Calculated properties

We ran GW (G₀W₀@PBE) on rutile tin(IV) oxide and found that its calculated band gap is 2.41 eV. Experimentally, it has a band gap of 3.6 eV (tetragonal).
We ran LDA on SiGeO4 [#109] and found that its calculated band gap is 2.97 eV.
When tetragonal barium dioxide [#139] (at 10 GPa) is calculated with GGA-PBEsol, the calculated band gap is 2.05 eV.
When ZrTi2NbN4 [#99] is calculated with GGA-PBEsol, the calculated band gap is 0.00 eV.
We ran GGA-PBEsol on 2H-carborundum [#186] (-2.4% uniaxial strain parallel to [0001]) and found that its calculated band gap is 2.14 eV. When unstrained SiC (2H, P63mc) is measured, the band gap is 3.2 eV.
We ran HSE06@PBE on potassium lanthanum sulfide [#166] ((0001)-plane biaxial strain: +1.5%) and found that its calculated band gap is 3.62 eV. In the lab, KLaS2 (R-3m) shows a band gap of 3.82 eV (doped, band edge in photoluminescence excitation).
We ran HSE06@PBE on nitrate of potash [#160] (at 8 GPa) and found that its calculated band gap is 5.08 eV.
When NiAs-type rhodium monotelluride is calculated with HSE06, the calculated band gap is 0.00 eV.
When Pt2Al3 [P-3m1] (-1.5% biaxial strain in the (0001) plane) is calculated with vdW-DF-C09, the calculated band gap is 0.00 eV.
We ran PBE0@PBE on magnesium aluminium oxide spinel [#227] (-4.5% biaxial strain parallel to (001), zero out-of-plane strain) and found that its calculated band gap is 8.74 eV.
When sodium antimony hexafluoride [#225] (at 5 GPa) is calculated with PBE0@PBE, the calculated band gap is 8.77 eV.
We ran GGA-PBE on w-boron nitride [#186] ((10-10)-plane biaxial strain: -3.6%) and found that its calculated band gap is 5.01 eV. When unstrained BN (phase not stated) is measured, the band gap is 5.9 eV (298 K).
We ran GW (G₀W₀@PBE) on Al3P2N [#44] (remark: doubtful) and found that its calculated band gap is 1.19 eV.
We ran PBE+SOC on LuCu2Si2 [I4/mmm] and found that its calculated band gap is 0.00 eV. In the lab, it shows a band gap of 0 eV (a metal, no gap).
When HfZrC2 [#129] (superlattice with a 2 + 2 repeat) is calculated with GGA-PBEsol, the calculated band gap is 0.00 eV.
We ran GGA-PBE on WCSi [#107] and found that its calculated band gap is 0.00 eV.